DFT results

* β-stannous sulfide (space group Cmcm), +1.6% uniaxial strain along [001]: PBE0@PBE (remark: doubtful) calculated band gap E_g 1.41 eV; vs measured: unstrained SnS (orthorhombic, Pnma): band gap = 1.11 eV (single crystal, 77 K, indirect, optical absorption)
* LaPbAlTiO6 (space group F-43m), +1% uniaxial strain along [001]: HSEsol calculated band gap E_g 3.76 eV
* LuLaRu6Si4 (space group P6/mmm): PW91 calculated band gap E_g 0.00 eV
* Pt₃Ti₃GeSi₂ (space group P6̄), +1.12% shear strain between [1-100] and [0001]: PBE calculated band gap E_g 0.00 eV
* TaY₂AsO₈ (space group Cm): HSE06 calculated band gap E_g 4.24 eV
* AlNaGe (space group F4̄3m): HSE06+D3(BJ) calculated band gap E_g 0.79 eV
* ZnGePAs (space group I2₁2₁2₁): HSE06@PBE calculated band gap E_g 1.30 eV
* rutile FeF2 (space group P42/mnm): PBE calculated band gap E_g 0.38 eV
* Ga₂InN₃ (space group P6₃mc): r2SCAN calculated band gap E_g 0.92 eV
* wurtzite Si₀.₅Ge₀.₅ (space group P6₃mc), +2.4% uniaxial strain along [11-20], other dimensions held: WC (remark: doubtful: the gap is so narrow that the bands may be crossed or inverted) calculated band gap E_g 0.07 eV; vs measured: Si0.5Ge0.5 (alloy, amorphous): optical gap = 1.45 eV (film, hydrogenated a-Si,Ge:H, about 50 at.% Ge, glow discharge, Tauc plot)
* GaIn₂As₃ (space group Imm2): MS2 (remark: doubtful: the gap is so narrow that the bands may be crossed or inverted) calculated band gap E_g 0.14 eV
* Zr₂SnSrO₆ (space group P4/mmm), at 4 GPa: HSE06@PBE calculated band gap E_g 4.20 eV
* NbInBa₄O₈ (space group C2/m), at 3 GPa: HSE06@PBE calculated band gap E_g 4.22 eV
* MgZn2SSe2 (space group P3m1): LDA calculated band gap E_g 1.74 eV
* ZrHf₂Se₆ (space group P3̄m1): r2SCAN calculated band gap E_g 0.45 eV
* PdSe (space group P42/m): PBE calculated band gap E_g 0.00 eV; vs measured: band gap = 0.2 eV (thermal gap)
* thallium tetrafluoroaluminate (space group I4/mcm): PBE calculated band gap E_g 4.23 eV
* FeMo₃N₄ (space group P2/m), -1.5% uniaxial strain along [010]: RPBE calculated band gap E_g 0.00 eV
* ZnMgHg₂S₄ (space group P3m1), P3m1 order with 40% unlike pairs: PBE calculated band gap E_g 0.64 eV
* CdF2 (space group P42/mnm), +2.4% biaxial strain in the (001) plane, other dimensions held: PBE0@PBE calculated band gap E_g 5.70 eV; vs measured: unstrained CdF2 (cubic fluorite, Fm-3m): band gap = 8.0 eV
* NbTaO₅ (space group Pmn2₁), +1.5% biaxial strain in the (010) plane: HSE06@PBE calculated band gap E_g 3.81 eV
* ZnMgSSe (space group P3m1): GW (G0W0 from PBE) calculated band gap E_g 2.84 eV
* SnGeS₂Se₂, 2D form, -1% uniaxial strain along a shortest lattice vector: HSE06@PBE calculated band gap E_g 0.89 eV
* ordered Sn₀.₅Si₀.₅O₂ (space group Cmmm): vdW-DF calculated band gap E_g 1.29 eV
* ordered Ge₀.₇₅Si₀.₂₅O₂ (space group Cmmm): HSE06+D3(BJ) calculated band gap E_g 4.37 eV
* TiZrBa₂S₆ (space group P3̄m1), -1.2% biaxial strain in the (11-20) plane: PBE0 calculated band gap E_g 0.73 eV
* chromium diselenide, 2D form: PBE calculated band gap E_g 0.00 eV
* Zn₃HgMg₂S₆ (space group P3m1): HSE06@PBE calculated band gap E_g 2.01 eV
* ordered In₀.₂₅Ga₀.₇₅S (space group P3m1), on the lattice of InGa3Se4: rVV10 calculated band gap E_g 0.24 eV
* AlGa₂TlP₄ (space group Pm): HSE06@PBE calculated band gap E_g 1.37 eV
* zinc-blende GaBi (space group F-43m), on the lattice of GaSb: vdW-DF-C09 calculated band gap E_g 0.00 eV
* InP (space group P63mc), on the lattice of InAs: HSE06 calculated band gap E_g 0.74 eV; vs measured: InP (P63mc): band gap = 1.42 eV (nanostructure, 300 K, photoluminescence)